First-principles data

At the GFN1-xTB (tight binding) level, zincblende AlAs (F$\bar{4}$3m) shows a volume of 21.7 Å^3/atom. When it is measured, the volume is 22.67 Å³/atom (diffraction).

At the PET-OMAD-S (machine-learned potential) level, AlAu$_{4}$ (I4/m) shows a volume of 16.5 Å^3/atom. Experiment gives AlAu4 (P213) a volume of 16.59 Å³/atom (diffraction).

At the rMS-RPBEl level, MnAgCuSbS$_{4}$ (I$\bar{4}$) shows a volume of 22.7 Å^3/atom.

According to GGA-PBEsol, RuPtZnAl (F-43m) has a volume of 13.5 Å^3/atom.

According to r²SCAN+rVV10, CaSr2Br6 (R-3m) has a volume of 35.0 Å^3/atom.

According to r²SCAN+SOC, Sn$_{2}$CGe (P6$_{3}$mc) (under biaxial strain of -1.2% in the (10$\bar{1}$0) plane) has a volume of 21.7 Å^3/atom.

At the N12-SX level, Al$_{2}$Ru (Fddd) (under biaxial strain of -1% in the (001) plane) shows a volume of 13.5 Å^3/atom.

According to r²SCAN+D3(BJ), orthorhombic Sb2Se3 (Pnma) (-3% biaxial strain in the (100) plane) has a volume of 27.0 Å^3/atom. When unstrained Sb2Se3 (Pnma) is measured, the volume is 26.92 Å³/atom (diffraction).